DFT results

Crystal; Space group; Functional; Formation energy [eV/atom]; experiment
tetragonal W11B4P4; P-4m2; r2SCAN meta-GGA; -0.18; -
monoclinic Cs2Tl5SbF10; Cm; r²SCAN+rVV10; -2.26; -
monoclinic Cs4P2O7; C2; r2SCAN meta-GGA; -2.40; -
orthorhombic Lu3Ir8B6; Fmmm; r2SCAN meta-GGA; -0.78; -
tetragonal VSbO4; I4_1md; PBE+U; -2.10; -
cubic SrSi2; -; r²SCAN+rVV10; -0.45; SrSi2 (I41/amd): formation enthalpy -0.4177 eV/atom (298 K, Knudsen effusion mass spectrometry and weight loss)
tetragonal MnFePd2; I4/mmm; r2SCAN meta-GGA; -0.28; -
orthorhombic Cr3BO6; Pnma; r²SCAN+U; -2.44; -